Computed values

- Al2 As4 Ba2 Sr1 [C2/m, no. 12]: DFT (r2SCAN) (remark: without LO-TO splitting) highest Γ-point phonon frequency 374 cm^-1
- As2 K1 Mg4 P1 [P4/mmm, no. 123]: hybrid DFT (HSE06) theoretical minimum direct band gap 2.013 eV
- SiS2 [Pna21]: DSH theoretical band-gap energy 4.87 eV
- AgGaC4P2N2 [Cmm2]: DFT (r2SCAN) min. optical phonon freq. at Γ (imag. as negative) -28.83 cm^-1, orientationally averaged electronic relative permittivity εr,∞ 2.697, long-wavelength refractive index n∞ averaged over polarisation directions 1.642
- AgTl2AsS2 [I-4m2], at 1 GPa: DFT-PBEsol min. optical phonon freq. at Γ (imag. as negative) 21.34 cm^-1
- Ti2SSeTe2 [P3m1], -3.6% biaxial strain in the (0001) plane: r²SCAN+rVV10 theoretical band-gap energy 0.00 eV
- ordered Si0.5Ge0.125Sn0.375 [Pmm2, no. 25], +0.8% biaxial strain in the (010) plane: hybrid DFT (HSE06) min. optical phonon freq. at Γ (imag. as negative) 70.62 cm^-1
- K2SrTa2O7 [I4/mmm], at 9 GPa: DFT (r2SCAN) volume per atom 13.4 Å³/atom; vs observed: K2SrTa2O7 (I4/mmm) at ambient pressure: volume = 14.42 Å³/atom (diffraction)
- Al1 Mo1 W2 [Ama2, no. 40]: hybrid DFT (HSE06) theoretical band-gap energy 0.00 eV
- Pt5 Ta1 [P2/m, no. 10]: WC electronic density of states near the Fermi level (within about 0.4 eV) 0.722 states/eV per atom
- Pd3 Sc2 Y1 [P4/mmm, no. 123]: DFT (LDA) volume per atom 17.9 Å³/atom
- AgSb3O6 [P2/m], on the lattice of AgBi3O6: DFT-PBEsol (remark: without LO-TO splitting) highest Γ-point phonon frequency 524 cm^-1
- B1 O4 V1 [I41/amd, no. 141]: TASK electron band mass 4.84 m₀
- Pt3 Ru2 [R-3m, no. 166]: DFT-PBEsol min. optical phonon freq. at Γ (imag. as negative) 52.31 cm^-1
- Na2PtSe2 [Cmc21]: GAM (remark: doubtful: it includes the strain energy of another functional's geometry) heat of formation -0.64 eV per atom
- As4 In2 Mg1 Sn1 [I-42m, no. 121], at 2 GPa: DFT (LDA) volume per atom 26.6 Å³/atom
- Cd2 O1 S1 Te4 Zn4 [C2, no. 5]: SevenNet-0+D3(BJ) (machine-learned potential) heat of formation -0.51 eV per atom
- Ge1 O4 Ti1 [I-4m2, no. 119], -2.4% biaxial strain in the (001) plane: DFT (r2SCAN) (remark: doubtful) electron band mass 1.14 m₀
- Cu1 Ir3 Rh1 [Cm, no. 8]: PET-OMat-S (machine-learned potential) Voigt–Reuss–Hill shear modulus 130.6 GPa, VRH-averaged elastic modulus E 336.9 GPa, Γ-point frequency of the computational cell's topmost phonon branch 212.1 cm^-1, ν (Hill average) 0.290, longitudinal wave velocity of the polycrystalline aggregate 4.992 km/s, shear sound speed (polycrystalline) 2.716 km/s
- Ge1 Sb1 Se3 [R-3, no. 148]: PET-OMat-S+D3(BJ) (machine-learned potential) volume per atom 26.0 Å³/atom
- Z-phase TaCrN [P4/nmm], -0.5% biaxial strain in the (100) plane: DFT (r2SCAN) (remark: without LO-TO splitting) highest Γ-point phonon frequency 593 cm^-1
- In4PAsSb2 [I-42m]: MACE-MPA-0 (machine-learned potential) volume per atom 32.0 Å³/atom
- Ca2 Ge1 Si1 Zn2 [C2/m, no. 12]: DFT-PBEsol electronic density of states near the Fermi level (within about 0.4 eV) 0.260 states/eV per atom, Voigt–Reuss–Hill shear modulus 44.31 GPa, VRH-averaged elastic modulus E 105.6 GPa, Γ-point frequency of the computational cell's topmost phonon branch 327.4 cm^-1, formation energy referenced to the P63/mmc phases of CaZnSi and CaZnGe 0.049 meV atom⁻¹, ν (Hill average) 0.192
- strontium orthogermanate [P21/m, no. 11]: RS-DDH theoretical band-gap energy 6.78 eV
- Ag1 Ga1 S1 Te1 [I212121, no. 24]: DFT-PBEsol volume per atom 25.0 Å³/atom
- K1 Li1 S1 [P-6m2, no. 187]: BLYP heat of formation -1.30 eV per atom
- Cd1 Ga4 [C2/m, no. 12]: DFT-PBEsol volume per atom 19.6 Å³/atom
- B3 magnesium selenide: r²SCAN+D3(BJ) (remark: without LO-TO splitting) highest Γ-point phonon frequency 280 cm^-1
- Al2 O5 Zr1 [Cmcm, no. 63]: DFT (r2SCAN) orientationally averaged electronic relative permittivity εr,∞ 3.441, long-wavelength refractive index n∞ averaged over polarisation directions 1.855
- Cd1 Ni1 Pt1 Zn1 [I-4m2, no. 119]: PET-OMat-S (machine-learned potential) volume per atom 15.1 Å³/atom
- Ag1 Al2 Cu1 Se4 [I-4, no. 82]: DFT (r2SCAN) heat of formation -0.74 eV per atom
- Bi1 In1 Na2 [Cmcm, no. 63]: SevenNet-0 (machine-learned potential) (remark: without LO-TO splitting) highest Γ-point phonon frequency 125 cm^-1